Simulation summary

## 1T-HfS2 [P-3m1]
MACE-MPA-0+D3(BJ) (machine-learned potential) results
mean atomic volume: 21.6 Å³/atom

## SbNbS4 [Cm]
r2SCAN+D3(BJ) results
mean atomic volume: 21.9 Å³/atom

## rhombohedral Ni₄RuSi₁₀ [#166]
SevenNet-0 (machine-learned potential) results
mean atomic volume: 13.7 Å³/atom

## orthorhombic Al₉NbTa₂ [#69], [001] axis strained uniaxially by +0.8%
PET-OMat-S (machine-learned potential) results
mean atomic volume: 16.1 Å³/atom

## monoclinic W₂ZnCdO₈ [#3]
DFT (PBE) results
mean atomic volume: 12.3 Å³/atom

## trigonal AlInPSb [#156], biaxial ε_∥ = +2%, (101̄0) plane
PW91 results
mean atomic volume: 29.1 Å³/atom

## tetragonal NiCo₅Mn₂ [#123]
DFT (PBEsol) results
remark: doubtful
mean atomic volume: 10.2 Å³/atom

## rhombohedral ordered In₀.₂₅Al₀.₇₅P [#160]
DFT (PBE) results
mean atomic volume: 22.2 Å³/atom

## hexagonal RuMnAs [#189], biaxial ε_∥ = -3%, (0001) plane
DFT (PBEsol) results
mean atomic volume: 13.9 Å³/atom
observed: unstrained RuMnAs (P-62m): volume = 14.76 Å³/atom (diffraction)

## GdLuO3 [P3m1]
SevenNet-0 (machine-learned potential) results
mean atomic volume: 13.6 Å³/atom

## CrTaSe4 [Cmmm]
DFT (PBE) results
mean atomic volume: 22.6 Å³/atom

## orthorhombic Sn₂YKO₆ [#38], at a pressure of 5 GPa
DFT (PBEsol) results
mean atomic volume: 12.7 Å³/atom

## Gd10NiSb5 [I422]
PBE+U results
mean atomic volume: 27.9 Å³/atom

## hexagonal BN, [112̄0] axis strained uniaxially by -1.2%
DFT-LDA results
mean atomic volume: 8.5 Å³/atom
observed: unstrained BN (P63/mmc): volume = 9.04 Å³/atom (diffraction)

## monoclinic GeSi₅ [#8]
PET-OMAD-S (machine-learned potential) results
mean atomic volume: 21.9 Å³/atom

## rhombohedral AlCd [#166]
PET-MAD-S 1.6 (machine-learned potential) results
remark: doubtful: it relaxed to a cell whose proportions differ from the given one's by over 8%
mean atomic volume: 18.9 Å³/atom